Computed values

* In6Sn (C2/m), ε_biax = -0.75% in the (001) plane: MACE-MPA-0 (machine-learned potential) (remark: doubtful: it relaxed to a cell whose proportions differ from the given one's by over 8%) cell volume per atom 27 Å3/atom
* ScInN2 (R-3m): GGA-PBE E_f -0.8 eV atom⁻¹
* NbS2 (P63/mmc): PBE+D3(BJ) lowest ω_opt(Γ) (< 0 if imaginary) 39.06 1/cm
* ScCu2InO4 (P2/m), uniaxial strain ε = -1.5% along [100]: GGA-PBEsol (remark: doubtful) hole effective mass (harmonic mean over directions) 3.007 m_0
* ScBP2 (P-3m1), external pressure of 2.5 GPa: r²SCAN cell volume per atom 15 Å3/atom
* MnS (P6_3/mmc), external pressure of 5 GPa: GGA-PBEsol DOS within ~0.2 eV of E_F 0.405 states/eV per atom, largest atomic spin magnetic moment 2.447 μB; vs observed: MnS (α, Fm-3m) at ambient pressure: ordered moment 5 μB (for Mn, 4.2 K)
* Ge3Si11 (Imm2), +1.5% uniaxial strain along [100]: r²SCAN hole effective mass (harmonic mean over directions) 0.199 m_0, E_strain 2.361 meV per atom, σ (uniaxial, tension positive) 2.454 GPa
* beta-ZnPd (P4/mmm), constrained to the FePd lattice: DFT-LDA calculated energy gap 0.0 eV
* TiSiO4 (P2_1), constrained to the SiGeO4 lattice: B3LYP calculated energy gap 6.3 eV
* PbCdSb4O12 (P-31m): LDA (VWN) calculated energy gap 1.8 eV
* In6PAs3Sb2 (P3m1): GGA-PBE cell length a 4.064 angstrom, unit cell dimension c 21.06 angstrom, ρ 6.551 g/cm³, average nearest-neighbor distance 2.862 angstrom
* Au2CuSn3 (C2/m), +2% axial strain along [010] at fixed cross-section: GGA-PBEsol average nearest-neighbor distance 2.716 angstrom, distance from copper to the closest atom in its first coordination shell 2.678 angstrom, first-shell Cu bond distance (max.) 2.764 angstrom
* Cs2LiLaCl6 (I4/mmm): CHGNet 0.3.0 (machine-learned potential) cell volume per atom 32 Å3/atom
* AuAg3 (Cmmm), uniaxial strain ε = +1.5% along [001]: PET-OMat-S (machine-learned potential) cell volume per atom 18 Å3/atom
* cubic perovskite RbZnF3 (Pm-3m): HSE06@PBE calculated energy gap 6.3 eV
* CuSe2NbO7 (Cmcm): PBE+D3(BJ) (remark: without LO-TO splitting) highest-frequency Γ mode without LO–TO splitting 898 1/cm
* Na3Li3As2 (P3m1): GGA-PBE lowest ω_opt(Γ) (< 0 if imaginary) 50.91 1/cm
* CdBr2, 2D form, strained +0.75% along both in-plane axes: HSE ionization energy 8.1 eV
* Mg3HgSe4 (Pm): PET-OMat-S+D3(BJ) (machine-learned potential) cell volume per atom 27 Å3/atom
* In2ScGaO6 (P-6m2): r²SCAN arithmetic mean of the Voigt and Reuss shear moduli 71.63 GPa, VRH-averaged elastic modulus E 190.0 GPa, C11 280.3 GPa, C12 167.5 GPa, C13 118.7 GPa
* Pb2SbBr (P3m1), ε_biax = +1.5% in the (0001) plane: PBE0@PBE calculated energy gap 1.1 eV
* WS3 (Imma), ε_biax = +1% in the (010) plane: PET-OMat-S (machine-learned potential) E_strain 2.694 meV per atom, mean in-plane stress (negative in compression) 2.057 GPa
* CeLaTe6, 2D form: GGA-PBEsol work function φ 4.7 eV
* TiO (P-62m): WC (remark: doubtful) DOS within ~0.2 eV of E_F 0.140 states/eV per atom
* InScO3 (R-3c): DFT-LDA cell volume per atom 12 Å3/atom
* ScSnSe2I (I-4m2), uniaxial strain ε = +2% along [001]: revPBE calculated energy gap 0.8 eV
* ZnIn2Se4 (Ama2): PBEsol+U (remark: doubtful: it includes the strain energy of another functional's geometry) E − E(I-4 ordering) 11.34 meV per atom
* CaO, external pressure of 3 GPa: PBE+D3(BJ) (remark: without LO-TO splitting) highest-frequency Γ mode without LO–TO splitting 303 1/cm; vs observed: CaO (Fm-3m) at ambient pressure: highest zone-centre phonon 295 cm⁻¹ (infrared dielectric response)
* AlCu2InO4 (P-3m1): r2SCAN+D3(BJ) bulk modulus B_0 161 GPa
* K2WOF4 (Cmcm): SCAN (remark: doubtful: it includes the strain energy of another functional's geometry) E_f -2.5 eV atom⁻¹
* InCu7O4 (C2/m): MACE-MPA-0 (machine-learned potential) bulk modulus B_0 66 GPa
* In2SeS (P3m1): PBE0@PBE calculated energy gap 1.8 eV